Q: What does CHGNet 0.3.0 (machine-learned potential) give for the mercury zinc sulfide HgZn3S4 (space group P3m1, no. 156) ((0001) in-plane biaxial strain of +1%)?
A: The volume per atom is 22 Å3/atom.

Q: What does hybrid DFT (HSE06) give for MgZrCoRh intermetallic (space group P-42m, no. 111)?
A: The volume per atom is 15 Å3/atom.

Task: estimate the DFT (r2SCAN) result for Sn3GeSi10 (space group R3m, no. 160).
Answer: volume per atom 23 Å3/atom

Q: What does PET-MAD-S 1.6 (machine-learned potential) give for PbMo6C3Ge4 (space group R3m, no. 160)?
A: The volume per atom is 15 Å3/atom.

Task: estimate the DFT (r2SCAN) result for MoWCo4Ni2 (space group Cmmm) (+1.2% biaxial strain in the (010) plane).
Answer: volume per atom 11 Å3/atom

Task: estimate the DFT-PBEsol result for the hafnium zirconium oxide Hf3ZrO8 (space group R-3m, no. 166) (at a pressure of 5 GPa).
Answer: volume per atom 10 Å3/atom

Q: What does DFT-PBEsol give for the cesium indium bismuth iodide Cs2InBiI6 (space group Fm-3m, no. 225)?
A: The volume per atom is 47 Å3/atom.

Q: What does MACE-MPA-0 (machine-learned potential) give for the lead zinc oxide PbZn2O3 (space group Immm, no. 71) (at a pressure of 5 GPa)?
A: The volume per atom is 13 Å3/atom.

Task: estimate the DFT-PBEsol result for Cs2AuBi (space group Cmcm).
Answer: volume per atom 42 Å3/atom

Q: What does PET-OMat-S (machine-learned potential) give for the gold copper silicide Au3Cu4Si (space group P4/mmm, no. 123)?
A: The volume per atom is 14 Å3/atom.

Q: What does DFT (LDA) give for Cd6S2Se3Te (space group Cm, no. 8) ((001) in-plane biaxial strain of -1.6%)?
A: The volume per atom is 27 Å3/atom.

Task: estimate the DFT (r2SCAN) result for La2Pt8NiPd intermetallic (space group P6/mmm, no. 191) ((10-10) in-plane biaxial strain of +2%).
Answer: volume per atom 19 Å3/atom

Task: estimate the r2SCAN+SOC result for β-WB (space group Cmcm, no. 63).
Answer: volume per atom 10 Å3/atom
Experiment gives WB (I41/amd) a volume of 10.27 Å³/atom (diffraction).

Task: estimate the DFT (r2SCAN) result for NbRuCoPt intermetallic (space group Pmmm, no. 47) ((001) in-plane biaxial strain of -1.5%).
Answer: volume per atom 14 Å3/atom

Task: estimate the DFT-PBEsol result for the manganese iron indium oxide Mn6FeInO2 (space group Fm-3m, no. 225) ((001) in-plane biaxial strain of -3.6%).
Answer: volume per atom 12 Å3/atom

Task: estimate the DFT-PBEsol result for the lanthanum yttrium lutetium oxide La2Y3LuO9 (space group P3m1, no. 156) ((10-10) in-plane biaxial strain of -1.6%).
Answer: volume per atom 14 Å3/atom

Q: What does hybrid DFT (HSE06) give for tetragonal perovskite SrHfO3?
A: The volume per atom is 14 Å3/atom.

Q: What does optPBE-vdW give for CaZn intermetallic (space group Pnma, no. 62)?
A: The volume per atom is 26 Å3/atom.

Task: estimate the hybrid DFT (HSE06) result for Pb2LiCuS2F2 (space group P-4m2) (-1.2% biaxial strain in the (001) plane).
Answer: volume per atom 17 Å3/atom

Task: estimate the PET-OMat-S+D3(BJ) (machine-learned potential) result for wurtzite BeO.
Answer: volume per atom 7 Å3/atom
In the lab, it shows a volume of 6.90 Å³/atom (diffraction).

Task: estimate the hybrid DFT (HSE06) result for MnFe2 intermetallic (space group Cmcm, no. 63).
Answer: volume per atom 10 Å3/atom

Task: estimate the vdW-DF3-opt2 result for Co2V2Se3S3 (space group Pm).
Answer: volume per atom 16 Å3/atom

Q: What does PET-OMat-S (machine-learned potential) give for the barium iron lead oxide Ba2FePbO6 (space group Fm-3m, no. 225) (at a pressure of 3 GPa) (remark: not the ground state)?
A: The volume per atom is 14 Å3/atom.

Q: What does MACE-MPA-0 (machine-learned potential) give for K2MgCl2I2 (space group I4/mmm, no. 139) (at a pressure of 1.5 GPa)?
A: The volume per atom is 31 Å3/atom.

Task: estimate the DFT-PBEsol result for NiPtTe10 (space group C2/m).
Answer: volume per atom 28 Å3/atom

Q: What does vdW-DF2 give for the lead cadmium zinc selenide Pb2CdZnSe4 (space group Pmmm, no. 47)?
A: The volume per atom is 29 Å3/atom.

Q: What does DFT-PBEsol give for Ta3Nb2VAs3P3 (space group C2, no. 5) (uniaxial strain ∥ [001]: +4.5%)?
A: The volume per atom is 16 Å3/atom.

Task: estimate the hybrid DFT (HSE06) result for LaGa intermetallic (space group Pm-3m, no. 221).
Answer: volume per atom 27 Å3/atom

Task: estimate the DFT (r2SCAN) result for the yttrium scandium nitride YScN2 (space group C2/m, no. 12) (uniaxial strain ∥ [010]: -4.5%).
Answer: volume per atom 13 Å3/atom

Q: What does PET-OMat-S (machine-learned potential) give for PtPd2Cu9 (space group P4/mmm) (-1% uniaxial strain along [100])?
A: The volume per atom is 13 Å3/atom.

Q: What does DFT-PBEsol give for CePt (space group R-3m)?
A: The volume per atom is 19 Å3/atom.
As measured, CePt (Cmcm) has a volume of 23.78 Å³/atom (diffraction).

Q: What does DFT (r2SCAN) give for the thallium vanadium fluoride TlVF6 (space group R-3, no. 148)?
A: The volume per atom is 16 Å3/atom.